r²SCAN+U predicts that Cs3RaCu4(SO4)8 (P1) has an average volume per atom of 14.6 Å³/atom.
LDA gives LaPd2Pt3 (P6/mmm) an average volume per atom of 17.7 Å³/atom.
r²SCAN+rVV10 gives Hg3In2Se6 (R3) an average volume per atom of 28.9 Å³/atom.
r²SCAN gives InTaSe2 (P-6m2) an average volume per atom of 23.1 Å³/atom.
r²SCAN predicts that Ti2Ag (I4/mmm) has an average volume per atom of 17.1 Å³/atom.
HSE06 gives Li16MgFe8B7O32 (P1) an average volume per atom of 9.6 Å³/atom.
r²SCAN gives Pd4Zn (R-3m) an average volume per atom of 14.6 Å³/atom.
r²SCAN gives Zr3H (P6322) (no spin) an average volume per atom of 17.9 Å³/atom.
r²SCAN+D4 predicts that P2Te3 (R-3m) has an average volume per atom of 26.1 Å³/atom.
r²SCAN gives Pd3Se8 (R-3) an average volume per atom of 21.5 Å³/atom.
r²SCAN gives zirconium digermanide (ZrGe2) (Cmcm) an average volume per atom of 18.3 Å³/atom. Experimentally, it has a volume of 17.78 Å³/atom (diffraction).
r²SCAN gives MnIr4 (I4/m) an average volume per atom of 14.0 Å³/atom.